DFT results

GaAl2BN4 (P-6m2) | HSE06+D3(BJ) | computed energy band gap: 2.99 eV
TaTiSi4 (F222, orthorhombic), +1.5% axial strain in the [100] direction | LAK | computed energy band gap: 0.00 eV
elemental sulfur (S) (P3_221, trigonal), external pressure of 3 GPa | B3LYP | computed energy band gap: 2.56 eV [measured: S (Fddd) at ambient pressure: band gap = 2.5 eV]
monoclinic hafnium dioxide | r2SCAN | computed energy band gap: 4.56 eV [measured: band gap = 5.7 eV (monoclinic)]
InGa3S4 (P3m1), +1% biaxial strain in the (0001) plane | r2SCAN+D3(BJ) | computed energy band gap: 1.60 eV
ordered Ga1.5Al0.5O3 (Cm, monoclinic), -1.5% biaxial strain parallel to (010) | HSE06@PBE | computed energy band gap: 4.65 eV [measured: Ga1.5Al0.5O3 (alloy, monoclinic beta, C2/m): band gap = 5.15 eV (film, XPS energy loss onset)]
AlB3N4 (Imm2, orthorhombic), external pressure of 2 GPa | r2SCAN+D3(BJ)-ATM | computed energy band gap: 2.74 eV
ordered Ge0.5Si0.5O2 (Cmmm, orthorhombic), -2% biaxial strain parallel to (001) | PBEsol | computed energy band gap: 3.18 eV
stishovite (SiO2) (P42/mnm), at 2.5 GPa | PBE | computed energy band gap: 5.25 eV [measured: SiO2 (P42/mnm) at ambient pressure: optical gap = 8.75 eV (single crystal, 290 K, optical absorption threshold)]
MoReTe4 (P-6m2), at 1.5 GPa | HSEsol | computed energy band gap: 0.00 eV
BiVLi2O6 (R3, rhombohedral), +2% biaxial strain parallel to (0001) | GW (G0W0 from PBE) | computed energy band gap: 2.26 eV
Hg2SeTe (P3m1), on the lattice of Cd2SeTe | r2SCANh (remark: doubtful: the k-mesh, or the interpolation on it, may be too coarse) | computed energy band gap: 0.24 eV
SnZnSeTe (P-6m2, hexagonal) | PBE0 | computed energy band gap: 1.33 eV
columbium (Nb), external pressure of 16 GPa | LAK | computed energy band gap: 0.00 eV [measured: Nb (Im-3m) at ambient pressure: band gap = 0 eV (a metal, no gap)]
rock salt lead monotelluride | PBE0 | computed energy band gap: 1.70 eV [measured: band gap = 0.19 eV (rock salt, 4 K, earlier experiment)]
TaYP2Cl2 (P-6m2, hexagonal), cell parameters taken from ScTaP2Cl2 | LDA | computed energy band gap: 0.00 eV
LiSbTi2S6 (R3, rhombohedral), ε = +1.5% along [0001], all other strain components zero | PBE0 | computed energy band gap: 1.82 eV
tantalum monophosphide (TaP) (P-6m2, hexagonal), cell parameters taken from MoP | WC | computed energy band gap: 0.00 eV [measured: unstrained TaP (I41md): band gap = 0 eV (metallic, no gap)]
tantalum(V) oxide (Ta2O5) (Cmmm, orthorhombic), -0.5% biaxial strain parallel to (001) | PBEsol | computed energy band gap: 2.11 eV [measured: unstrained Ta2O5 (phase not stated): band gap = 3.9 eV]
Ga3BAs4 (R3m, rhombohedral) | PBEsol (remark: doubtful: the gap is so narrow that the bands may be crossed or inverted) | computed energy band gap: 0.02 eV
AlGa2BP4 (Pm, monoclinic) | LDA | computed energy band gap: 0.65 eV
BeZnSeTe (P3m1), -0.75% biaxial strain in the (0001) plane | PBE0@PBE | computed energy band gap: 2.82 eV
WSeTe (P3m1, trigonal), -2.4% biaxial strain parallel to (0001) | LDA | computed energy band gap: 0.54 eV
Zn2Hg3Mg3Se8 (Cmm2, orthorhombic) | PBEsol | computed energy band gap: 0.58 eV
silver(I) sulfide (Ag2S) (Cmcm, orthorhombic), input structure: Cmcm, No. 63 | HSE06 (remark: doubtful: the k-points may have missed a band edge, or a crossing of bands) | computed energy band gap: 2.28 eV [measured: Ag2S (α, P21/c): band gap = 0.9 eV (bulk, approximate value)]
WZrO5 (Pm, monoclinic), +2% biaxial strain parallel to (001) | GW (G0W0 from PBE) | computed energy band gap: 1.96 eV
ZrCdO2Br2 (P4mm, tetragonal) | r2SCAN+rVV10 | computed energy band gap: 1.92 eV
SnHg2S2Te (Imm2, orthorhombic) | PBE | computed energy band gap: 0.00 eV
VW3S4Te4 (P3m1, trigonal) | PBE | computed energy band gap: 0.00 eV
SrEuSe2 (P4/mmm, tetragonal) | PBE+U | computed energy band gap: 0.90 eV
Sc2Ge2Te5 (P-3m1, trigonal), -3% biaxial strain parallel to (0001) | rVV10 | computed energy band gap: 0.43 eV
Ti2Cd2P3Cl3 (C2/m, monoclinic) | r2SCAN+D3(BJ) | computed energy band gap: 0.45 eV